First-principles data

HSE gives antiperovskite Ca3PbO (space group Pm-3m) a calculated minimum direct band gap of 0.41 eV and a calculated band gap including spin-orbit coupling of 0.00 eV.
r2SCAN+rVV10 predicts that the potassium actinium scandium telluride K2AcScTe4 (space group P2/m, No. 10) has a calculated minimum direct band gap of 1.45 eV and a calculated band gap including spin-orbit coupling of 1.19 eV.
r2SCAN+U predicts that the manganese gallium chromium oxide Mn2GaCrO6 (space group P1, No. 1) has a calculated minimum direct band gap of 1.19 eV.
HSE predicts that the strontium copper titanium selenide SrCuTiSe3 (space group Cmcm, No. 63) has a calculated minimum direct band gap of 1.63 eV.
HSE gives MgVP2O7 (space group P-1) a calculated minimum direct band gap of 3.59 eV.
HSE predicts that the lead titanium oxide PbTiO3 (space group R-3c, No. 167) has a calculated minimum direct band gap of 2.68 eV, a calculated band gap including spin-orbit coupling of 2.64 eV and a calculated minimum direct band gap with spin-orbit coupling of 2.66 eV.
r2SCAN+rVV10 gives the rubidium mercury cadmium bromide RbHgCdBr5 (space group C2/c, No. 15) a calculated minimum direct band gap of 2.40 eV and a calculated band gap including spin-orbit coupling of 2.29 eV.
HSE predicts that the sodium dysprosium bromide Na3DyBr6 (space group R3, No. 146) (remark: 4f levels left out) has a calculated minimum direct band gap of 5.87 eV.
HSE predicts that Ti2Rh2SbAs (space group Pm) has a calculated minimum direct band gap of 1.52 eV, a calculated band gap including spin-orbit coupling of 1.46 eV and a calculated minimum direct band gap with spin-orbit coupling of 1.48 eV.
r²SCAN predicts that Be4B6O12Se (space group I-43m, No. 217) has a calculated minimum direct band gap of 7.72 eV.
HSE gives YZrS3 (space group Pnma) a calculated minimum direct band gap of 0.43 eV.
r²SCAN gives the silver ruthenium fluoride AgRuF5 (space group C2/c, No. 15) a calculated minimum direct band gap of 0.75 eV.
HSE gives the chromium americium oxide CrAmO6 (space group C2, No. 5) a calculated minimum direct band gap of 2.52 eV.
HSE predicts that the cesium calcium chloride CsCa2Cl5 (space group Immm, No. 71) has a calculated minimum direct band gap of 6.24 eV and a calculated band gap including spin-orbit coupling of 6.12 eV.
HSE predicts that the sodium neptunium oxide Na2Np2O7 (space group P21/c, No. 14) has a calculated minimum direct band gap of 3.22 eV.
r²SCAN predicts that Y3NS3 (space group Pnma, No. 62) has a calculated minimum direct band gap of 1.82 eV.
HSE gives the sodium scandium titanium sulfide Na3Sc2TiS6 (space group C2/m, No. 12) a calculated minimum direct band gap of 1.95 eV.
HSE predicts that KCa2Ta3O10 (space group P4/mmm) has a calculated minimum direct band gap of 4.08 eV, a calculated band gap including spin-orbit coupling of 3.68 eV and a calculated minimum direct band gap with spin-orbit coupling of 4.02 eV.
r²SCAN predicts that B6As (space group R-3m, No. 166) has a calculated minimum direct band gap of 2.97 eV. Measurements on B6As (R-3m) find a smallest direct gap of 3.46 eV (film, room-temperature spectroscopic ellipsometry).
r²SCAN gives the promethium scandium sulfide PmScS3 (space group Pnma, No. 62) (remark: 4f levels left out) a calculated minimum direct band gap of 2.23 eV.
r2SCAN+rVV10 gives NH4MgBr3 (space group P63) a calculated minimum direct band gap of 4.84 eV.
HSE gives CeMgSbN (space group P4/nmm) a calculated minimum direct band gap of 0.77 eV, a calculated band gap including spin-orbit coupling of 0.52 eV and a calculated minimum direct band gap with spin-orbit coupling of 0.52 eV.
r2SCAN+rVV10 gives Li2Ba2CeSe5 (space group C2/m) a calculated minimum direct band gap of 0.91 eV.
HSE gives the rubidium silver magnesium fluoride Rb2AgMg2F7 (space group I4/mmm, No. 139) a calculated minimum direct band gap of 5.62 eV, a calculated band gap including spin-orbit coupling of 5.29 eV and a calculated minimum direct band gap with spin-orbit coupling of 5.44 eV.
HSE gives AgB3O5 (space group Pna21, No. 33) a calculated minimum direct band gap of 4.10 eV and a calculated band gap including spin-orbit coupling of 3.96 eV.
HSE gives the potassium silver mercury fluoride KAg2Hg2F7 (space group Imm2, No. 44) a calculated minimum direct band gap of 2.15 eV, a calculated band gap including spin-orbit coupling of 1.97 eV and a calculated minimum direct band gap with spin-orbit coupling of 2.04 eV.
HSE gives the erbium hydride ErH3 (space group P-3c1, No. 165) (remark: 4f levels left out) a calculated minimum direct band gap of 0.15 eV.
HSE predicts that the terbium actinium sulfide Tb3AcS6 (space group P21/m, No. 11) (remark: 4f levels left out) has a calculated minimum direct band gap of 1.94 eV, a calculated band gap including spin-orbit coupling of 1.91 eV and a calculated minimum direct band gap with spin-orbit coupling of 1.91 eV.
HSE predicts that the cesium rubidium uranium oxide CsRbUO4 (space group I4mm, No. 107) has a calculated minimum direct band gap of 3.88 eV, a calculated band gap including spin-orbit coupling of 3.05 eV and a calculated minimum direct band gap with spin-orbit coupling of 3.50 eV.
r2SCAN+rVV10 gives the strontium hafnium chloride Sr2HfCl8 (space group C2/m, No. 12) a calculated minimum direct band gap of 4.22 eV and a calculated band gap including spin-orbit coupling of 4.15 eV.
HSE predicts that the sodium lithium cerium fluoride Na2LiCeF8 (space group P2/m, No. 10) has a calculated minimum direct band gap of 4.33 eV.
HSE gives MnRbHP3O10 (space group C2, No. 5) a calculated minimum direct band gap of 2.87 eV.